ordered Mg0.5Hg0.5S (P1), Cd_Mg center (site 1 of 2), 1 in every 8 substituted; HISS; theoretical widest gap near the Fermi level: 2.416 eV; theoretical gap between filled and empty levels: 2.416 eV
chalcopyrite magnesium silicon arsenide (I-42d); r2SCANh; theoretical widest gap near the Fermi level: 1.968 eV; theoretical gap between filled and empty levels: 1.968 eV [measured: optical gap 1.83 eV (at an unstated temperature)]
ordered AlAs0.4Sb0.6 (R3m), As_Sb^{×} center (site 2 of 3), 40-atom supercell; GW (G₀W₀@r2SCAN); theoretical widest gap near the Fermi level: 1.395 eV; theoretical gap between filled and empty levels: 1.395 eV
SrP (P-62m), S substituting for P (site 1 of 2), 1 in 18; HSE06 hybrid DFT; theoretical widest gap near the Fermi level: 0.676 eV; theoretical gap between filled and empty levels: 0.000 eV
GaAlAsSb (P3m1), Se_Sb center (next to 4 Ga), 1 in every 9 substituted; HSE06 hybrid DFT (remark: doubtful); theoretical widest gap near the Fermi level: 0.816 eV
scheelite-type scandium orthovanadate; HSE12; theoretical widest gap near the Fermi level: 4.676 eV; theoretical gap between filled and empty levels: 4.676 eV [measured: ScVO4 (I41/amd): optical gap 3.49 eV (77 K, lowest band of the luminescence excitation spectrum)]
Cs3Li3As2 (R-3m); HSE06 hybrid DFT; theoretical widest gap near the Fermi level: 1.778 eV; theoretical gap between filled and empty levels: 1.778 eV
wurtzite beryllium monoxide, Si_Be center, 1 in every 24 substituted; HSE06 hybrid DFT (remark: doubtful); theoretical widest gap near the Fermi level: 4.403 eV [measured: undoped BeO (P63mc): band gap 10.59 eV (ground-state structure, not zinc-blende)]